[r²SCAN] monoclinic Y4AuAsSe2 in P2/m, uniaxially strained by +0.8% along [010]: V/N = 24.8 Å³ per atom
[MS-PBEl] trigonal BaZrPd2Sb2 in P-3m1, (0001) biaxial strain, ε = +3%: V/N = 25.5 Å³ per atom
[HSE06] monoclinic CdHgZn2Te4 in Pm, (001) biaxial strain, ε = +2.4%: V/N = 33.0 Å³ per atom
[MS1] rhombohedral Sn4SiGe3 in R3m: V/N = 28.5 Å³ per atom
[MACE-MPA-0+D3(BJ) (machine-learned potential)] hexagonal LaSeH in P-6m2: V/N = 19.1 Å³ per atom
[r2SCAN+D3(BJ)] triclinic C18H16Cl2N4Pd in P-1, at p = 2 GPa: V/N = 9.2 Å³ per atom [lab value: C18H16Cl2N4Pd (P-1) at ambient pressure: volume = 10.83 Å³/atom (293 K, diffraction)]
[HSE06] orthorhombic FePt2Ni in Pmmm (remark: doubtful): V/N = 13.8 Å³ per atom
[PET-OMAD-S+D3(BJ) (machine-learned potential)] orthorhombic C6H18AlCl3N2 in Pnma, uniaxially strained by -1% along [100]: V/N = 9.3 Å³ per atom [lab value: unstrained C6H18AlCl3N2 (Pnma): volume = 10.38 Å³/atom (203 K, diffraction)]